First-principles data

PBE+D3(BJ) gives alpha-Sn a DOS at EF of 0.061 states/eV per atom.
DFT (LDA) gives ordered Hf0.5Zr0.25Ti0.25N in Cmmm an average DOS within approximately ±0.2 eV of the Fermi level of 0.351 states/eV per atom.
AM05 gives Sr2ZrSnO6 in P4/m ((001) plane strained biaxially by +2%, remaining dimensions unchanged) a calculated electronic band gap of 3.04 eV.
rev-vdW-DF2 predicts that 2H-WSe2 has a volume per atom of 20.6 A^3/atom. Experiment gives it a volume of 20.15 Å³/atom (diffraction).
DFT-PBE predicts that TiCoGa5 in P4/mmm has an average DOS within approximately ±0.2 eV of the Fermi level of 0.440 states/eV per atom.
r2SCAN+D3(BJ) predicts that Li2Ag4S3 in P-3m1 (remark: doubtful: it includes the strain energy of another functional's geometry) has a formation enthalpy of -0.39 eV per atom.
DFT (LDA) gives Li2SnMoO6 in R-3 a frequency of the lowest Γ-point optical mode (negative values denote imaginary frequencies) of 159.7 cm-1.
SCAN predicts that Li6PBi in P-6m2 (+1.5% biaxial strain in the (0001) plane) has a calculated electronic band gap of 0.56 eV.
PET-OMAD-S (machine-learned potential) predicts that LiOsO3 in R-3c ((0001) in-plane biaxial strain of -1.5%) has a ΔE vs. the undeformed cell of 3.908 meV/atom and an average of the two in-plane principal stresses (tension taken as positive) of -4.379 GPa.
PET-MAD-S 1.6 (machine-learned potential) gives Pb2SnCd2Se5 in R3m (remark: without LO-TO splitting) a highest Γ-point phonon frequency of 171 cm-1.
DFT-PBEsol gives layered α-LiAlO2 ((0001) in-plane biaxial strain of -1%) an out-of-plane strain normal to (0001) of 0.247 %.
PBE+U predicts that KPbVO4 in Pnma has a magnetic moment per atom of 0.00 Bohr magnetons per atom.
DFT-PBEsol gives KScZr2O6 in Pmm2 (at p = 12 GPa) a volume per atom of 12.8 A^3/atom.
DFT-PBE predicts that a two-dimensional (2D) nanosheet of ZrSSe has a calculated electronic band gap of 0.73 eV.
DFT (LDA) predicts that ordered Cd0.25Zn0.25Hg0.5Te in P-42m (+3% strain along the [001] axis, no transverse cell relaxation) has a ΔE vs. the undeformed cell of 5.217 meV/atom and a σ_uniaxial (tensile > 0) of 1.770 GPa.
DFT (LDA) gives CeH3O3 in P63/m a magnetic moment per atom of 0.14 Bohr magnetons per atom.